Calculated properties

hexagonal Ti$_{2}$Ge (P$\bar{6}$2m, No. 189) by DFT-PBEsol -> cell volume per atom 15.9 A^3/atom
orthorhombic tungsten trioxide (Pbcn, No. 60), at 3 gigapascals by DFT-HSE06 -> cell volume per atom 13.1 A^3/atom; vs measured: WO3 (P21/c) at ambient pressure: volume 13.24 Å³/atom (diffraction)
rocksalt lanthanum monoxide (Fm$\bar{3}$m, No. 225), (001)-plane biaxial strain: +3% by CHGNet 0.3.0 (machine-learned potential) -> cell volume per atom 17.7 A^3/atom
tetragonal Mg$_{3}$TaIr$_{4}$ (P4/mmm, No. 123) by DFT-r2SCAN -> cell volume per atom 15.0 A^3/atom
monoclinic AgP$_{3}$O$_{6}$ (P2/m, No. 10) by DFT-HSE06 -> cell volume per atom 14.6 A^3/atom
tetragonal CaRhGe$_{3}$ (I4mm, No. 107) by DFT-PBEsol -> cell volume per atom 19.0 A^3/atom
rhombohedral Ta$_{2}$MoN$_{3}$ (R32, No. 155) by vdW-DF3-opt1 -> cell volume per atom 10.5 A^3/atom
monoclinic Cd$_{3}$Zn$_{3}$Se$_{2}$Te$_{4}$ (Cm, No. 8) by DFT-PBEsol -> cell volume per atom 28.9 A^3/atom
Ti4AlSiC2 (P-6m2) by DFT-PBEsol -> cell volume per atom 13.1 A^3/atom
Mg2SnZn2Te5 (Imm2) by DFT-PBEsol -> cell volume per atom 33.0 A^3/atom
rocksalt tin telluride (Fm$\bar{3}$m, No. 225) by N12 -> cell volume per atom 31.4 A^3/atom; vs measured: volume 31.55 Å³/atom (diffraction)
hexagonal AgAuAl$_{2}$O$_{4}$ (P$\bar{6}$m2, No. 187), +2% strain applied along the [0001] axis by DFT-r2SCAN -> cell volume per atom 11.2 A^3/atom
tetragonal ruthenium aluminide (I4$_{1}$/amd, No. 141) by DFT-PBEsol -> cell volume per atom 13.6 A^3/atom; vs measured: RuAl (Pm-3m): volume 13.39 Å³/atom (diffraction)
cubic Fr$_{2}$MoAgCl$_{6}$ (Fm$\bar{3}$m, No. 225) by DFT-r2SCAN -> cell volume per atom 28.6 A^3/atom
tetragonal Pt$_{4}$GaSn (P4/mmm, No. 123) by MACE-MPA-0 (machine-learned potential) -> cell volume per atom 18.3 A^3/atom
rhombohedral BaPbI (R$\bar{3}$m, No. 166), +1% strain applied along the [11$\bar{2}$0] axis by rVV10 -> cell volume per atom 44.2 A^3/atom
stannite copper magnesium tin sulfide by vdW-DF3-opt2 -> cell volume per atom 20.7 A^3/atom
zincblende indium bismuthide by DFT-PBEsol -> cell volume per atom 37.9 A^3/atom; vs measured: InBi (P4/nmm): volume 29.88 Å³/atom (diffraction)
monoclinic Ga$_{3}$AlN$_{3}$As (Cm, No. 8) by HISS -> cell volume per atom 13.2 A^3/atom
tetragonal ScPd$_{2}$Ag (P4/mmm, No. 123) by PET-OMat-S (machine-learned potential) -> cell volume per atom 16.7 A^3/atom
orthorhombic Ru$_{2}$NiAl$_{3}$ (Cmmm, No. 65) by PET-OMat-S (machine-learned potential) -> cell volume per atom 13.1 A^3/atom
trigonal Ge$_{3}$SeTe$_{2}$ (P3m1, No. 156) by DFT-HSE06 -> cell volume per atom 26.0 A^3/atom
tetragonal W$_{4}$GeSi$_{7}$ (P4mm, No. 99) by MS-PBEl -> cell volume per atom 13.6 A^3/atom
rhombohedral Pb$_{4}$MgSe$_{2}$Te$_{3}$ (R3m, No. 160) by MACE-MPA-0 (machine-learned potential) -> cell volume per atom 31.4 A^3/atom
tetragonal BaMgAg (P4/nmm, No. 129) by DFT-r2SCAN -> cell volume per atom 31.9 A^3/atom
Pd2PtCu (P4/mmm) by r2SCAN+rVV10 -> cell volume per atom 14.1 A^3/atom
monoclinic TiPt$_{2}$S$_{3}$Se$_{3}$ (Cm, No. 8), (001)-plane biaxial strain: -1.5% by r2SCAN+D3(BJ)-ATM -> cell volume per atom 20.6 A^3/atom
rhombohedral MgHfN$_{2}$ (R$\bar{3}$m, No. 166), -1.5% strain applied along the [0001] axis by DFT (LDA) -> cell volume per atom 10.7 A^3/atom
CsAcTe2 (P63/mmc) by DFT-PBEsol -> cell volume per atom 44.3 A^3/atom
L10 IrMn, +0.75% strain applied along the [001] axis by SevenNet-l3i5 (machine-learned potential) -> cell volume per atom 13.0 A^3/atom; vs measured: unstrained IrMn (P4/mmm): volume 13.53 Å³/atom (diffraction)
cubic NbPtCu$_{4}$ (F$\bar{4}$3m, No. 216), (110)-plane biaxial strain: +1.6% by DFT-HSE06 -> cell volume per atom 13.2 A^3/atom
tetragonal Ti$_{5}$MoAu$_{2}$ (P$\bar{4}$m2, No. 115) by PET-OMat-S (machine-learned potential) -> cell volume per atom 16.5 A^3/atom